Computed values

| Crystal | Space group | experiment | Method | Average volume per atom [Å³/atom] |
|---|---|---|---|---|
| CaMgCo4S8 | F-43m | - | LDA | 17 |
| rhombohedral indium oxide | - | volume = 12.61 Å³/atom (diffraction) | r2SCAN | 13 |
| Ga4Al2As5P | P1 | - | PBEsol | 22 |
| zircon-type lutetium orthovanadate | - | volume = 12.80 Å³/atom (298 K, diffraction) | SevenNet-0 (machine-learned potential) | 13 |
| SrCaTi2O6 | Fm-3m | - | r2SCAN | 12 |
| WMoTe4 | Pmn21 | - | rev-vdW-DF2 | 27 |
| Cu3In2AlO6 | C2/m | - | MACE-MPA-0 (machine-learned potential) | 13 |
| As2Se3 | C2/m | volume = 23.13 Å³/atom (diffraction) | PBE+D4 | 23 |